Calculated properties

r2SCAN+SOC predicts that the (110) facet of tetragonal MgPd8 intermetallic (I4/mmm) (11.7 Å film) has a surface energy γ of 1.67 J/m2. HSE06 predicts that BaNi3 (P63/mmc) (remark: doubtful: it includes the strain energy of another functional's geometry) has a formation enthalpy of 0.10 eV per atom. r2SCAN predicts that the (110) facet of tetragonal IrNiCu2 intermetallic (P4mm) (9.2 Å film) has a density of states within about 0.2 eV of the Fermi energy of 1.187 states/eV per atom. MS-B86bl predicts that orthorhombic TaNb2Si6 (tantalum niobium silicide) (C222) has a density of states within about 0.2 eV of the Fermi energy of 0.362 states/eV per atom. r2SCAN gives a neutral sulfur monovacancy (VS) (site 1 of 3) in rhombohedral Zn8S3Se5 (R3m) (48-atom cell, from the pure elements) a ΔEf of 4.09 eV. PBEsol gives the (001) surface of K2MoO2S2 (C2/c) (12.3 Å film) a surface energy γ of 0.14 J/m2. MS-B86bl gives a rhodium dopant on an indium site (RhIn) in cubic AuIn2 intermetallic (Fm-3m) (1 in 16) (remark: doubtful: it includes the strain energy of another functional's geometry) a substitutional energy of 1.37 eV. rVV10 predicts that a nitrogen dopant on a carbon site (NC) (next to 6 Ti) in hexagonal Ti2W2AlC3 (titanium tungsten aluminum carbide) (P-6m2) (16.7% N) has a density of states within about 0.4 eV of the Fermi energy of 0.526 states/eV per atom. vdW-DF-C09 gives a neutral gallium antisite on the germanium site (GaGe) in hexagonal CaRh3GaGe (calcium rhodium gallium germanide) (P-6m2) (36-atom cell, from the pure elements) (remark: doubtful: it includes the strain energy of another functional's geometry) a ΔEf of 0.22 eV. HSE06 predicts that an aluminum dopant on a tin site (AlSn) in monoclinic Au3SnP7 (gold tin phosphide) (P2_1/m) (1 in 4) has a substitutional energy of -0.77 eV. HSE06 gives the (001) surface of Bi2O2Se (C2/c) (11.5 Å film) a CBM depth below vacuum of 3.97 eV. r2SCAN predicts that the (001) facet of monoclinic Ba4PtP (barium platinum phosphide) (C2/c) (6.3 Å film) has a workfunction of 2.29 eV. optB88-vdW predicts that a sheet of HfTiTe4 (P2/m) (2 layers) has a cleavage energy of 0.39 J/m2. r2SCAN gives the (010) facet of monoclinic NaAuSe2 (sodium gold selenide) (P2_1/c) (4.2 Å film) an ionisation energy of 4.93 eV. HSE06 gives β-cristobalite SiO2 (I-42d) a length of lattice vector c of 7.334 angstrom, a density of 2.147 g/cm³, an avg. NN distance rNN of 1.609 angstrom and an average distance from Si to its 4 nearest neighbors of 1.609 angstrom. In the lab, it shows a = 5.07, c = 7.17 Å (β-cristobalite). In the lab, SiO2 (hexagonal quartz-like) shows a density of 2.65 g/cm³. r2SCAN gives a neutral vanadium antisite on the tungsten site (site 2 of 2) in trigonal W2V2S7Se (P3m1) (36-atom cell, from the pure elements) (remark: doubtful: it includes the strain energy of another functional's geometry) a ΔEf of -0.23 eV. HSE06 predicts that wurtzite BeO has a lattice parameter a of 2.688 angstrom and a length of lattice vector c of 4.363 angstrom. Measurements on BeO (P63mc) find a = 2.7, c = 4.384 Å (hexagonal). HSEsol predicts that the (001) surface of BeP2 (P21/c) (6.9 Å film) (remark: doubtful: it includes the strain energy of another functional's geometry) has a surface energy γ of 1.19 J/m2. r2SCAN gives the (110) facet of monoclinic Zr6C3N2 (C2/m) (14.1 Å film) a surface energy γ of 2.56 J/m2. LDA predicts that an indium dopant on a tin site (InSn) in tetragonal MgGa2SnN4 (magnesium gallium tin nitride) (I-42m) (1 in 4) (remark: doubtful) has a total magnetic moment per cell of 0.335 μ_B and a maximum local spin moment of 0.029 μ_B. PET-OMat-S (machine-learned potential) predicts that the (11-20) surface of MgScAu2Si2 (P-6m2) (4.2 Å film) has a surface energy γ of 1.15 J/m2. PBEsol predicts that a lithium dopant on a tin site (LiSn) in hexagonal Ti2Sn intermetallic (P6_3/mmc) (1 in 12) has a density of states within about 0.4 eV of the Fermi energy of 1.003 states/eV per atom. MS-B86bl gives the (001) surface of Y6NiBr10 (P-1) (8.3 Å film) an ionisation energy of 3.87 eV. r2SCAN gives C40 TaSi2 (P6_422) a volume per atom of 14.4 A^3/atom. In the lab, it shows a volume of 14.47 Å³/atom (diffraction). HSE03 gives Ga substituting for Ti in ZrTiSnS6 (P3m1) (1 in 4) a calculated largest Eg near the Fermi energy of 0.502 eV and a calculated ε(lowest unoccupied) − ε(highest occupied) of 0.000 eV. HSEsol gives a neutral selenium antisite on the lead site (SePb) in a sheet of PbSnSe2 (lead tin selenide) (36-atom cell) a calculated largest Eg near the Fermi energy of 1.186 eV and a calculated ε(lowest unoccupied) − ε(highest occupied) of 1.186 eV. r2SCAN predicts that V substituting for Cd in zinc-blende CdS (F-43m) (1 in 16) has a lattice parameter a of 5.872 angstrom, an average of the 4 shortest interatomic distances from the doping site of 2.389 angstrom and a relative change in mean atomic volume of -0.816 %. PBEsol gives the (11-20) facet of hexagonal Zr4InSiC2 (P-6m2) (6.6 Å film) a density of states within about 0.2 eV of the Fermi energy of 0.657 states/eV per atom. r2SCAN+SOC gives the (110) facet of tetragonal Ta5W4Ru intermetallic (P4/mmm) (9.0 Å film) a workfunction of 4.79 eV. optB86b-vdW gives the (110) facet of monoclinic Mn2TiS4 (manganese titanium sulfide) (C2/m) (9.4 Å film) (remark: doubtful: it includes the strain energy of another functional's geometry) a surface energy γ of 0.93 J/m2. TASK gives the (100) facet of tetragonal Rb2MgCl2Br2 (I4/mmm) (12.5 Å film) an ionisation energy of 6.03 eV. v2-sregTM gives a (110) film of Sr2MgAu intermetallic (about 8 Å thick (on the ordered crystal's own axes), with Pt for the outermost Au) a workfunction of 2.67 eV.